{"formula": "LiNdPb6", "sg": "Fm-3m", "xc": "r²SCAN", "formation enthalpy [eV atom⁻¹]": -0.30}
{"formula": "AuThGe", "sg": "#194", "xc": "r²SCAN", "magnetic moment [μB per atom]": 0.00}
{"formula": "Lu4BiO4Br", "sg": "Cmmm", "xc": "HSE", "calculated energy band gap [eV]": 1.81}
{"formula": "Zr3Al3C5", "sg": "R3m", "xc": "r²SCAN", "volume [Å^3/atom]": 12.2}
{"formula": "Rh₅Ni₂Li₇B₄", "sg": "#12", "xc": "r²SCAN", "magnetic moment [μB per atom]": 0.00}
{"formula": "Y2Mn3RuGe4", "sg": "P-4m2", "xc": "r²SCAN", "largest atom-resolved magnetic moment [Bohr magnetons]": 3.55, "net magnetization [T]": 0.20, "absolute value of the spin polarization at EF [%]": 15, "magnetic energy difference ΔE = E_other − EFM (lowest-energy other order) [meV per magnetic atom]": -96}
{"formula": "Fe₅Cu₂S₈", "sg": "#115", "xc": "r²SCAN", "formation enthalpy [eV atom⁻¹]": -0.47}
{"formula": "Ta₂CN", "sg": "#166", "xc": "r²SCAN", "ρ [g/cc]": 14.68, "E_compound − E_competing phases [meV per atom]": 121, "cohesive energy of the solid [eV atom⁻¹]": 7.98, "DOS at the Fermi level [per eV per atom]": 0.25}
{"formula": "CaTiF6", "sg": "Fm-3m", "xc": "r²SCAN", "formation enthalpy [eV atom⁻¹]": -3.91}
{"formula": "ordered Cs₀.₅K₀.₅O", "sg": "#189", "xc": "r2SCAN+rVV10", "ρ [g/cc]": 4.07, "E_compound − E_competing phases [meV per atom]": 31, "cohesive energy of the solid [eV atom⁻¹]": 3.05}
{"formula": "PdGd₂BaO₅", "sg": "#127", "xc": "r²SCAN", "calculated Eg^dir [eV]": 2.64}
{"formula": "NaGe₂N₃", "sg": "#36", "xc": "HSE", "calculated Eg^dir [eV]": 4.17, "ρ [g/cc]": 4.79, "E_compound − E_competing phases [meV per atom]": -143}
{"formula": "Li3Co2(PO4)(P2O7)", "sg": "C2", "xc": "r2SCAN+U", "magnetic moment [μB per atom]": 0.00}
{"formula": "ordered K₀.₂Na₀.₈F", "sg": "#139", "xc": "r2SCAN+U", "formation enthalpy [eV atom⁻¹]": -2.90}
{"formula": "NiHf₂SiP", "sg": "#194", "xc": "r²SCAN", "ρ [g/cc]": 9.80, "cohesive energy of the solid [eV atom⁻¹]": 6.16, "DOS at the Fermi level [per eV per atom]": 0.432}
{"formula": "kononovite (NaMgSO₄F)", "xc": "r²SCAN", "ρ [g/cc]": 2.95, "E_compound − E_competing phases [meV per atom]": -13, "cohesive energy of the solid [eV atom⁻¹]": 4.64}
{"formula": "CaLiCl₃", "sg": "#36", "xc": "GGA-PBE", "ρ [g/cc]": 1.96, "E_compound − E_competing phases [meV per atom]": 46, "cohesive energy of the solid [eV atom⁻¹]": 3.73}
{"formula": "monoclinic perovskite bismuth manganite", "sg": "#15", "case": "element: Mn", "xc": "PBEsol+U+V", "mean U_LR [eV]": 7.51, "linear-response inter-site V averaged over the ligands [eV]": 1.04, "fraction of d character at the top of the valence band in PBEsol+U+V [%]": 17}
{"formula": "titanite-type TaAlCaO₅", "xc": "r²SCAN", "volume [Å^3/atom]": 12.6, "observed": "TaAlCaO5 (P21/c): volume = 12.47 Å³/atom (170 K, diffraction)"}
{"formula": "M-gadolinium niobate", "xc": "GGA-PBEsol", "static relative permittivity": 21.9}
{"formula": "KIF", "sg": "#139", "xc": "HSE", "calculated Eg^dir [eV]": 2.28}
{"formula": "Ni₄CoLaH₆", "sg": "#156", "xc": "r²SCAN", "formation enthalpy [eV atom⁻¹]": -0.23}
{"formula": "ThCdF₆", "sg": "#11", "xc": "r²SCAN", "magnetic moment [μB per atom]": 0.00}
{"formula": "Ni3UO6", "sg": "P-1", "xc": "r2SCAN+rVV10", "volume [Å^3/atom]": 11.2}